First-principles data

We ran PBE on SmPtSi3 in I4mm, no. 107 and found that its mean density of states in a window of roughly ±0.2 eV centred on EF is 1.774 states/eV per atom, its spin polarization ratio near the Fermi energy is 83.40 % and its maximum spin magnetic moment on a single atom is 5.391 μ_B.

We ran PBE on palladium (Pd) in Fm-3m, no. 225 and found that its unit-cell edge length a is 3.944 Å. When it is measured, a = 3.891 Å.

When Al2AsP in Cm, no. 8 is calculated with PBE0@PBE, the computed band gap Eg is 3.10 eV.

We ran PBE on a (0001) film of TaSi2 (about 11 Å thick, with Nb for the outermost Ta) and found that its mean density of states in a window of roughly ±0.2 eV centred on EF is 0.722 states/eV per atom.

We ran PET-OMat-S (machine-learned potential) on the (11-20) surface plane of TiTaC2 in R-3m, no. 166 (6.2 Å thick film) and found that its γ_surf is 3.26 J m⁻².

When epsilon-FeSi-type nickel monosilicide is calculated with RPBE, the mean density of states in a window of roughly ±0.4 eV centred on EF is 0.383 states/eV per atom.

When the (110) surface plane of CsKF2 in P4/mmm, no. 123 (5.7 Å thick film) is calculated with HSE06@PBE, the computed minimum direct band gap is 6.125 eV.

When BaSrSnTiO6 in Pmmm is calculated with MACE-MPA-0 (machine-learned potential), the VRH shear modulus G is 88.21 GPa, the Hill Young's modulus EH is 220.9 GPa and the Γ-point frequency of the computational cell's topmost phonon branch is 705.4 cm^-1.

When the (010) surface of HfPdSi in Pnma (3.9 Å film) is calculated with PBE, the electron work function is 4.25 eV.

When antimony at the germanium position in zinc germanium nitride (ZnGeN2) in R3m, no. 160 (substituted fraction x = 1/7) is calculated with PBEsol, the unit-cell edge length a is 3.235 Å, the c-axis length is 15.73 Å, the avg. dopant–NN distance (4 neighbors) is 2.141 Å and the per-atom volume change ΔV/V0 is 3.077 %.

When the (100) surface plane of WMoN2 in Pnnm, no. 58 (9.9 Å thick film) is calculated with PBE, the avg. NN distance rNN is 2.124 Å, the vertical distance between the film's topmost and bottommost nuclei is 8.698 Å and the shortest interatomic distance is 2.086 Å.

We ran PBEsol on TaNbMo2Ir4Si4 in Pm, no. 6 and found that its mean density of states in a window of roughly ±0.4 eV centred on EF is 0.528 states/eV per atom, its spin polarization ratio near the Fermi energy is 1.81 %, its maximum spin magnetic moment on a single atom is 0.344 μ_B and its mixing enthalpy with respect to Pmc21 TaMoIr2Si2 and Pmc21 NbMoIr2Si2 is -0.381 meV atom⁻¹.

We ran PBEsol on the (100) surface plane of PtNiGeSi in Pmn21, no. 31 (5.2 Å thick film) and found that its avg. NN distance rNN is 2.319 Å, its vertical distance between the film's topmost and bottommost nuclei is 3.549 Å and its shortest interatomic distance is 2.230 Å.

When the (010) surface plane of VNbS4 in Cmmm, no. 65 (12.4 Å thick film) is calculated with PBEsol, the computed band gap Eg is 0.00 eV.

When FeCoPd2 in Pmmm, no. 47 is calculated with PBE, the atomic volume is 13.6 Å^3/atom.

We ran PBE on neutral antisite arsenic on the cobalt sublattice in skutterudite cobalt triarsenide in Im-3, no. 204 (32-atom host supercell, Co-rich regime) and found that its E_form is 3.64 eV.

We ran PBE+D3(BJ) on ZrSnTe4 in P2/m, no. 10 and found that its mean density of states in a window of roughly ±0.4 eV centred on EF is 0.538 states/eV per atom.

We ran HSE06@PBE on a sheet of Ga2SeS in P-3m1 (2 layers) and found that its computed minimum direct band gap is 2.622 eV.

We ran PBE on a slab model of the (110) surface of LiAg (≈13 Å thick, Li → Ti substitution at the outermost Li sites) and found that its avg. NN distance rNN is 2.743 Å, its vertical height h between the lowest and highest atoms is 11.45 Å and its nearest-neighbour separation between a substitutional atom and the host film is 2.752 Å.

We ran LDA on InGaAl2 in Pm, no. 6 (remark: doubtful: it includes the strain energy of another functional's geometry) and found that its formation energy from the elements is 0.12 eV/atom.

When cadmium at the aluminum position (next to 8 Al, 2 Ti and 2 W) in TiWAl6 in C2/m, no. 12 (substituted fraction x = 1/18) is calculated with r2SCAN, the substitutional energy is 1.24 eV.

We ran HSE06@PBE on a slab model of the (10-10) surface of barium chloride (BaCl2) (≈14 Å thick, Cl → I substitution at the outermost Cl sites) and found that its computed band gap Eg is 4.61 eV.

We ran LDA on In3Al2P4As in R3m, no. 160 and found that its CBM effective mass is 0.09 m_e.

When niobium tetrachloride (NbCl4) in C2/m, no. 12 is calculated with vdW-DF-cx, the formation energy from the elements is -1.74 eV/atom. Experimentally, NbCl4 (C2/m) has a formation enthalpy of -694.5 kJ/mol (298 K).